Task: estimate the r2SCAN meta-GGA result for a 2D form of NbSn2S6.
Answer: vacuum work function 6.14 eV

Q: What does HSE06 hybrid DFT give for a neutral P vacancy (3-fold site) in Al3BN2P2 (space group P3m1) (32-atom cell)?
A: The DOS within ~0.4 eV of E_F is 0.092 states/eV per atom.

Q: What does r2SCAN meta-GGA give for Cd3PbSSeTe2 (space group Fmmm)?
A: The DOS within ~0.4 eV of E_F is 0.182 states/eV per atom.

Q: What does SevenNet-0 (machine-learned potential) give for Cd substituting for Ag in AgCu2MnSe4 (space group I-42m) (1 in 4)?
A: The substitution energy E_sub is -1.04 eV.

Task: estimate the sX-LDA result for TaVO5 (space group P4/n).
Answer: computed E_g (direct) 3.120 eV

Q: What does r2SCAN meta-GGA give for Ca2CdPAs (space group Cmc21)?
A: The volume per atom is 24.8 Å³/atom.

Task: estimate the r2SCAN+SOC result for the (110) surface of Sc3Zr (space group P4/mmm) (4.5 Å film).
Answer: DOS within ~0.2 eV of E_F 1.886 states/eV per atom

Task: estimate the HISS result for the (101) face of paratellurite (tellurium(IV) oxide) (12.2 Å thick).
Answer: E_vac − E_CBM 3.00 eV

Q: What does DFT (PBEsol) give for Mo2CSi (space group P-6m2)?
A: The DOS within ~0.4 eV of E_F is 0.494 states/eV per atom.

Q: What does HLE16 give for a neutral Ge vacancy (site 1 of 2) in GeSi3 (space group P-4m2) (48-atom cell) (remark: doubtful: a label or description may not fit the structure that was computed)?
A: The computed energy of the lowest unoccupied state relative to the highest occupied state is 0.000 eV.

Q: What does BLYP give for the neutral oxygen vacancy in strontium gallium tantalate (space group Fm-3m) (40-atom host supercell, chemical potentials taken from the elemental phases) (remark: doubtful: it includes the strain energy of another functional's geometry)?
A: The E_form is 5.12 eV.

Q: What does HSE06 hybrid DFT give for Ti3Au5 (space group P4/mmm)?
A: The DOS within ~0.2 eV of E_F is 0.360 states/eV per atom, the degree of spin polarisation around E_F is 11.82 % and the maximum atom-resolved spin moment is 0.854 μB.

Task: estimate the rev-vdW-DF2 result for Ta2Mo2S3Se5 (space group Cm).
Answer: DOS within ~0.4 eV of E_F 0.382 states/eV per atom

Task: estimate the rev-vdW-DF2 result for titanium(IV) selenide (space group P63/mmc).
Answer: volume per atom 21.3 Å³/atom
In experiments on TiSe2 (P-3m1), the volume is 21.80 Å³/atom (diffraction).

Q: What does r2SCAN meta-GGA give for Hf6Ir5Rh (space group P-1)?
A: The DOS within ~0.4 eV of E_F is 0.444 states/eV per atom.

Task: estimate the PET-MAD-S 1.6 (machine-learned potential) result for TaRhGe (space group Pnma).
Answer: volume per atom 15.2 Å³/atom

Q: What does r2SCAN meta-GGA give for Pd4CoCu3O8 (space group R-3m)?
A: The ΔE_f is -0.73 eV/atom.

Q: What does r2SCAN meta-GGA give for the (101) face of NaFeP (space group P4/nmm) (9.8 Å thick)?
A: The DOS within ~0.2 eV of E_F is 0.415 states/eV per atom, the degree of spin polarisation around E_F is 49.58 % and the maximum atom-resolved spin moment is 2.388 μB.

Q: What does HSE06 hybrid DFT give for C substituting for Si in stannite Cu2HgSiTe4 (space group I-42m) (1 in 4) (remark: doubtful: it includes the strain energy of another functional's geometry)?
A: The substitution energy E_sub is 3.86 eV.

Task: estimate the r2SCAN+rVV10 result for Rh6CoPt2 (space group C2/m).
Answer: DOS within ~0.2 eV of E_F 1.224 states/eV per atom, degree of spin polarisation around E_F 7.08 % and maximum atom-resolved spin moment 2.298 μB

Q: What does optB88-vdW give for HgZn7SeTe7 (space group Pm)?
A: The computed widest gap in the density of states around E_F is 0.514 eV and the computed energy of the lowest unoccupied state relative to the highest occupied state is 0.514 eV.

Task: estimate the r2SCAN+rVV10 result for tantalum incorporated on the scandium sublattice (3-fold site) in Sc4InN3 (space group P63/mmc) (substituted fraction x = 1/24).
Answer: DOS within ~0.4 eV of E_F 0.245 states/eV per atom

Task: estimate the r2SCAN meta-GGA result for palladium incorporated on the copper sublattice (site 4 of 5) in SrMgCu10 (space group Pmmm) (substituted fraction x = 1/40).
Answer: DOS within ~0.4 eV of E_F 0.334 states/eV per atom

Task: estimate the r2SCAN meta-GGA result for the (010) face of BaCaZn (space group C2/m) (8.8 Å thick).
Answer: mean distance to the closest neighbouring atom 3.020 angstrom, z_max − z_min of the slab's atomic positions 7.257 angstrom and minimum interatomic distance 2.459 angstrom

Task: estimate the PET-OMat-S (machine-learned potential) result for the (110) face of Hf2MnIn (space group P4/mmm) (8.9 Å thick).
Answer: surface energy per unit area 1.52 J m⁻²

Q: What does SCAN+rVV10 give for TaPt2S3Se3 (space group Cm)?
A: The DOS within ~0.2 eV of E_F is 0.465 states/eV per atom.

Task: estimate the HSE06 hybrid DFT result for the (100) face of Co3Ga (space group I4/mmm) (3.6 Å thick).
Answer: vacuum work function 4.25 eV

Task: estimate the HSE12s result for the (110) face of zincblende indium monophosphide (10.4 Å thick).
Answer: E_vac − E_CBM 3.95 eV
In experiments on the (110) surface of InP (F-43m), the electron affinity is 4.38 eV (single crystal, (110) face, photoelectric threshold minus gap).

Task: estimate the r2SCAN meta-GGA result for the (11-20) face of RbKZn2P2 (space group P-3m1) (10.1 Å thick).
Answer: surface energy per unit area 0.53 J m⁻²

Task: estimate the HSE06 hybrid DFT result for copper incorporated on the zinc sublattice in ordered Hg0.6Zn0.4Te (space group F222) (substituted fraction x = 1/6).
Answer: computed widest gap in the density of states around E_F 0.569 eV and computed energy of the lowest unoccupied state relative to the highest occupied state 0.000 eV

Q: What does DFT (PBEsol) give for lead incorporated on the thallium sublattice in thallium monotelluride (space group C2/c) (substituted fraction x = 1/16)?
A: The substitution energy E_sub is -0.18 eV.

Task: estimate the HSE06 hybrid DFT result for Ta5Ru3 (space group P4/mmm).
Answer: computed electronic band gap 0.00 eV